Simulation summary

C6H17BClN (space group P21) | r2SCAN+rVV10 | atomic volume 7.8 A^3/atom [observed: volume 8.33 Å³/atom (150 K, diffraction)]
hexagonal Ge1 Os1 Sc1 (space group P-62m, #189) | DFT (r2SCAN) | bare intraband plasma frequency ħω_p 2.64 eV | minimum principal-axis bare plasma energy ħω_p,min 0.86 eV | lowest volume plasmon energy Ep 19.69 eV | solar absorptivity of the opaque material 49 % | T_lum (film thickness 10 nm) 22 % | width of the energy range where the principal components of Re ε differ in sign 0.29 eV
tetragonal As2 Cu1 Hf1 (space group P4/nmm, #129) | DFT (r2SCAN) | incompressibility 122 GPa
monoclinic Ag2 Co1 La4 (space group C2/m, #12) | DFT (r2SCAN) | shear modulus 11.3 GPa | Young's modulus E 30.5 GPa | Poisson's ratio 0.35 | ρ 6.81 g/cm3 | K 27.2 GPa | universal anisotropy index A^U 6.2
trigonal Ba3 Cu2 P4 Zn2 (space group P-3m1, #164) | DFT (r2SCAN) | number of electrons in occupied 5p states per Ba atom 6.0 | DOS-weighted average of E − EF over occupied Ba 5p states -13.86 eV | number of electrons in occupied 3d states per Cu atom 9.8 | DOS-weighted average of E − EF over occupied Cu 3d states -3.17 eV | number of electrons in occupied 3d states per Zn atom 10 | DOS-weighted average of E − EF over occupied Zn 3d states -7.66 eV
tetragonal Co2 Ti3 V1 (space group P4/mmm, #123) | DFT (r2SCAN) | g(EF) 0.90 per eV per atom
tetragonal P5 Y4 Zr1 (space group I4/mmm, #139) | DFT (r2SCAN) | g(EF) 0.18 per eV per atom
monoclinic F7 Pu1 Tl3 (space group Cm, #8) | r2SCAN+U | formation energy from the elements -2.83 eV/atom
Fe2Ni (space group P-3m1) | DFT (r2SCAN) | average Fe Bader charge 0.16 e | average Ni Bader charge -0.32 e
tetragonal Mg2 Zn1 Zr1 (space group P4mm, #99) | DFT (r2SCAN) | Zr 4d partial density of states at the Fermi level per eV per Zr atom 1.24 | Zn 3d partial density of states at the Fermi level per eV per Zn atom 0.014
orthorhombic Au1 La2 Pd1 Zn4 (space group Amm2, #38) | DFT (r2SCAN) | Fermi-level DOS including spin-orbit effects 0.49 per eV per atom
orthorhombic Cr1 Nb1 Ni1 (space group Amm2, #38) | DFT (r2SCAN) | resistivity–mean free path product along the worst axis 20.7 ×10⁻¹⁶ Ω m² | degree of spin polarization of the current 20 %
orthorhombic Au9 In2 Sr3 (space group Immm, #71) | DFT (r2SCAN) | Vzz(In) -5.42 ×10²¹ V/m² | EFG asymmetry (In) 0.19 | absolute value of the nuclear quadrupole coupling constant of indium 101 MHz | frequency of the uppermost In NQR line 16.8 MHz
C4H3O2N2I (space group P21) | r2SCAN+rVV10 | shear modulus 7.1 GPa | Young's modulus E 18.6 GPa | Poisson's ratio 0.30 | ρ 2.66 g/cm3 | K 14.7 GPa | universal anisotropy index A^U 3.3
triclinic Fe2 K1 O6 (space group P-1, #2) | r2SCAN+U | formation energy from the elements -1.12 eV/atom
orthorhombic Mo1 Zr2 (space group Cmcm, #63) | DFT (r2SCAN) | CIELAB lightness 78 | CIE a* 0.00 | CIE 1976 b* coordinate 1 | C* (CIELAB color) 1
monoclinic As3 Cr2 (space group C2/m, #12) | DFT (r2SCAN) | incompressibility 85 GPa
orthorhombic CoPSe (cobalt phosphoselenide) (space group Pmn21, #31) | DFT (r2SCAN) | Co–P nearest-neighbor distance 2.24 Å | P–Se nearest-neighbor distance 2.34 Å
orthorhombic As4 Ba1 Cu2 Sr1 (space group Amm2, #38) | DFT (r2SCAN) | unscreened plasma frequency 5.05 eV | RMS Fermi velocity 8.80 ×10⁵ m/s | λ × ρ0 17.8 ×10⁻¹⁶ Ω m² | lowest free-carrier plasma energy 1.19 eV | Drude plasma energy (maximum over directions) 6.87 eV | ρ × λ (best axis) 10.0 ×10⁻¹⁶ Ω m²
Aurivillius-phase Bi2W2O9 (space group Pbcn, #60) | r2SCAN shifted to the HSE06 gap | direct absorption onset at α = 1 μm⁻¹ 3.84 eV | calculated blueshift of the absorption onset from the bandgap 0.25 eV | direct absorption onset at α = 10 μm⁻¹ 4.26 eV | optical absorption coefficient for vertical transitions at a wavelength of 589 nm 0.00 per μm | limiting efficiency of a 0.5-micrometre-thick solar cell based on the direct absorption spectrum 0.4 %
Y4AlTe (space group Pnma) | DFT (r2SCAN) | g(EF) 0.70 per eV per atom
monoclinic FeNb2O6 (ferrous niobate) (space group P21/c, #14) | r2SCAN+U | energy above hull (E_hull) 49 meV atom⁻¹ | ρ 5.04 g/cm3
orthorhombic Ni3 Rh1 Sc4 (space group Pmmm, #47) | DFT (r2SCAN) | ε2^inter(0.5 eV) 40 | ε2^inter(0.75 eV) 33 | ε2^inter(1 eV) 18 | ε2^inter(1.25 eV) 11 | ε2^inter(1.5 eV) 8.9 | ε2^inter(2 eV) 6.9
BSeF (space group P21/m) | r2SCAN+rVV10 | mh* at 2° from [101] 0.43 m_e | m*h,b 0.67 m_e | mh* at 11° from [10−1] 5.7 m_e
monoclinic Au1 Ga1 Sn3 (space group C2/c, #15) | DFT (r2SCAN) | number of electrons in occupied 5d states per Au atom 9.5 | DOS-weighted average of E − EF over occupied Au 5d states -5.37 eV | number of electrons in occupied 4s states per Ga atom 1.3 | DOS-weighted average of E − EF over occupied Ga 4s states -5.96 eV | number of electrons in occupied 4p states per Ga atom 2.0 | DOS-weighted average of E − EF over occupied Ga 4p states -4.07 eV
CaP5 (space group P21/m) | DFT (r2SCAN) | bare intraband plasma frequency ħω_p 2.14 eV | minimum principal-axis bare plasma energy ħω_p,min 0.93 eV | lowest volume plasmon energy Ep 0.72 eV | interband absorption edge 0.69 eV | photon-energy span of the clear window above the plasmon 0.00 eV | solar absorptivity of the opaque material 68 %
tetragonal In3 Pd12 Pt1 (space group P4/mmm, #123) | DFT (r2SCAN) | bare intraband plasma frequency ħω_p 3.67 eV | minimum principal-axis bare plasma energy ħω_p,min 2.99 eV | −ε1/ε2 at 633 nm 0.45 | solar absorptivity of the opaque material 32 % | T_lum (film thickness 10 nm) 23 % | width of the energy range where the principal components of Re ε differ in sign 0.00 eV
rhombohedral Bi2 O6 Sr1 Zr1 (space group R3, #146) | DFT (r2SCAN) | number of electrons in occupied 6s states per Bi atom 1.7 | centroid of the occupied Bi 6s PDOS (E_VBM = 0) -8.24 eV | number of electrons in occupied 6p states per Bi atom 1.4 | centroid of the occupied Bi 6p PDOS (E_VBM = 0) -3.49 eV | number of electrons in occupied 4d states per Zr atom 1.8 | centroid of the occupied Zr 4d PDOS (E_VBM = 0) -3.03 eV
monoclinic In1 Li3 O8 P2 (space group C2/m, #12) | DFT (r2SCAN) | average Li Bader charge 0.91 e | average In Bader charge 2.09 e | average P Bader charge 3.86 e | average O Bader charge -1.57 e
triclinic C19H16N2OS (space group P1, #1) | r2SCAN+rVV10 | electron effective mass along a 1.5 m_e | electron effective mass perpendicular to the ac plane 21 m_e
monoclinic Cr1 H1 I4 (space group C2/c, #15) | r2SCAN+U+rVV10 | average spin moment per Cr atom including induced moments 3 μ_B
orthorhombic La1 Y1 (space group Pmmn, #59) | DFT (r2SCAN) | La–Y nearest-neighbor distance 3.66 Å